Computed values

formula	space group	case	theory	remark	result	expt.
ZnTiO3 (zinc metatitanate)	#33	(010) surface plane, 7.6 Å film	rigid-ion Morse (force field)	doubtful	surface energy γ 1.78 J m⁻²	-
(100)-oriented tetragonal rutile vanadium dioxide surface	-	11.4 Å film	PET-OMat-S (machine-learned potential)	-	surface energy γ 1.03 J m⁻²	-
tantalum niobium nitride TaNbN2	#174	W atom occupying a Ta lattice site (3-fold site), 16.7% W	AM05	-	density of states N(E) averaged over approximately EF ± 0.4 eV 0.198 states/eV per atom	-
anti-NiAs-type niobium nitride	-	-	LDA	-	density of states N(E) averaged over approximately EF ± 0.2 eV 0.209 states/eV per atom; average Fermi velocity 4.533 10⁵ m/s	-
Fe-Pt-Ni compound FePtNi	#156	(11-20) surface plane, 6.6 Å film	PBEsol	-	density of states N(E) averaged over approximately EF ± 0.2 eV 0.984 states/eV per atom; spin polarization P close to the Fermi level -43.95 %; maximum local spin moment 3.022 Bohr magnetons	-
(010)-oriented Mg2STe surface	#8	10.8 Å film	r²SCAN	doubtful: it includes the strain energy of another functional's geometry	surface energy γ 0.39 J m⁻²	-
In3GaAlSb5	Cm	-	PBE	-	unit-cell edge length a 15.19 angstrom; unit-cell parameter b 4.566 angstrom; unit-cell edge length c 11.22 angstrom	-
HfZrO4	Pmmn	(100) surface, 5.4 Å film	PBE	-	ionization energy 4.63 eV	-
HfSnS2Se2	#6	-	SevenNet-0+D3(BJ) (machine-learned potential)	-	average volume per atom 23.0 Å3/atom	-
Mg2Hg2S3Se	#160	-	PBE	-	enthalpy of formation -0.75 eV per atom	-
(111)-oriented L12 Fe3Ni surface	#221	4.1 Å film	EAM (force field)	-	surface energy γ 1.40 J m⁻²	-
Cd2Zn4Se3Te3	#156	-	r²SCAN	-	theoretical width of the largest electronic gap close to EF 0.958 eV; theoretical energy of the lowest unoccupied state relative to the highest occupied state 0.958 eV	-
GeSi2N4	#11	C atom occupying a N lattice site (site 3 of 4), 1 in 16	PBEsol	-	ΔE_sub 3.37 eV	-
Ga (gallium)	#64	(010) surface plane, 7.6 Å film	PBEsol	-	mean nearest-neighbour (NN) spacing 2.628 angstrom; z_max − z_min of the slab's atomic positions 5.561 angstrom; smallest interatomic separation 2.562 angstrom	-
Ta2O5 (tantala)	#55	neutral O vacancy defect (site 2 of 3), 28-atom cell, O-rich	MACE-MPA-0 (machine-learned potential)	doubtful: it relaxed to a cell whose proportions differ from the given one's by over 8%	defect formation energy 5.19 eV	-
NiSe	R3m	(11-20) surface, 19.7 Å film	PBEsol	-	mean nearest-neighbour (NN) spacing 2.330 angstrom; z_max − z_min of the slab's atomic positions 18.26 angstrom; smallest interatomic separation 2.295 angstrom	-
NbSSe	#164	two-dimensional structure, 1 layer	vdW-DF-cx	-	density of states N(E) averaged over approximately EF ± 0.2 eV 0.911 states/eV per atom	-
(010)-oriented In3PAs2 surface	#44	12.7 Å film	LDA	-	theoretical E_gap 0.71 eV	bulk In3PAs2 (alloy, F-43m): band gap 0.7 eV (0 K, transmission edge and photoluminescence)
(001)-oriented tetragonal germania surface	-	8.7 Å film	PBE+D3(BJ)	-	E_vac − E_CBM 6.59 eV	-
Cu2AlInSe4	I-4	-	LDA	-	Hill shear modulus 27.71 GPa; E_Hill 73.75 GPa; νH 0.331; longitudinal wave velocity of the polycrystalline aggregate 4.478 km/s; vt (polycrystal) 2.252 km/s; θD from elastic constants 267.4 K	-
B1 niobium monocarbide	-	vanadium atom occupying a Nb lattice site, 1 in 16	PBEsol	-	density of states N(E) averaged over approximately EF ± 0.4 eV 0.382 states/eV per atom	-
rocksalt vanadium carbide	-	Nb atom occupying a vanadium lattice site, 1 in 16	r²SCAN	-	unit-cell edge length a 4.174 angstrom; average bond length at the dopant site (6 nearest neighbors) 2.141 angstrom; lattice volume change on a per-atom basis 1.892 %	-
scandium indium aluminum nitride ScInAlN3	#156	neutral In vacancy defect, 24-atom cell	PBE	-	M_tot per cell 1.098 Bohr magnetons; maximum local spin moment 0.099 Bohr magnetons	-
magnesium zinc sulfide MgZnS2	#115	-	PET-OMat-S (machine-learned potential)	-	excess enthalpy over a mechanical mixture of F-43m ZnS and F-43m MgS 12.77 meV/atom	-
(11-20)-oriented GaAlNAs surface	#156	7.2 Å film	rSCAN	-	ionization energy 5.30 eV	-
Hf2Zr2P4I3Cl	-	sheet	PBEsol	doubtful	E_vac − E_CBM 4.39 eV	-
GeTiO4	#47	-	r²SCAN	-	enthalpy of formation -2.55 eV per atom	-
Mo4S5Se3	P3m1	neutral S vacancy (site 1 of 5), 36-atom cell	HSEsol	-	theoretical width of the largest electronic gap close to EF 0.216 eV; theoretical energy of the lowest unoccupied state relative to the highest occupied state 0.216 eV	-
monoclinic HfO2	P21/c	(010) surface, 10.4 Å film	PBEsol	-	ionization energy 3.64 eV	-
SrCeO3	P3m1	(11-20) surface, 7.7 Å film	PBE	-	surface energy γ 0.73 J m⁻²	-
Si8C7Ge	Pm	In substituting for Si (site 1 of 8), 1 in 16	PBE	-	unit-cell edge length a 7.743 angstrom; unit-cell parameter b 3.154 angstrom; unit-cell edge length c 7.788 angstrom; average bond length at the dopant site (4 nearest neighbors) 2.203 angstrom; lattice volume change on a per-atom basis 2.817 %	-
InI (indium(I) iodide)	#63	-	HSE06@PBE	-	theoretical E_gap 1.71 eV	-